Computed values

DFT-LDA run on PdNi (P-6m2), +2.25% biaxial strain in the (10-10) plane, other dimensions held finished: calculated electronic band gap = 0.00 eV
DFT (PBEsol) run on orthorhombic ZrNiSi2 (Pmc21, orthorhombic), +0.5% (100) biaxial strain finished: volume = 14.8 Å3/atom
r2SCAN meta-GGA run on SiO2 (Cc) (remark: doubtful: it includes the strain energy of another functional's geometry) finished: heat of formation = -3.05 eV per atom [measured: formation enthalpy -907.4 kJ/mol (298.15 K, assessed thermochemical data)]
DFT (PBEsol) run on Li3N (P6/mmm), +1% biaxial strain in the (0001) plane finished: calculated electronic band gap = 1.07 eV [measured: unstrained Li3N (P6/mmm): band gap 2.2 eV (300 K)]
DFT-LDA run on Cu (Fm-3m) (remark: doubtful) finished: compression modulus = 199 GPa [measured: bulk modulus 140 GPa (fcc)]
PBE+U run on cubic Rb2InFeF6 (Fm-3m, cubic) finished: unit-cell edge length a = 9.137 angstrom
DFT (PBE) run on Nb2Ru3 (R-3m) finished: calculated electronic band gap = 0.00 eV [measured: Nb2Ru3 (phase not stated): band gap 0 eV (a metal, no gap)]
DFT (PBE) run on cubic MnPtGa (F-43m, cubic) (remark: not the ground state) finished: DOS near E_F (about ±0.2 eV) = 1.030 states/eV per atom, mean Fermi velocity ⟨v_F⟩ = 3.085 10⁵ m/s, spin polarization around the Fermi energy = -56.22 %, largest on-site spin moment = 3.526 μ_B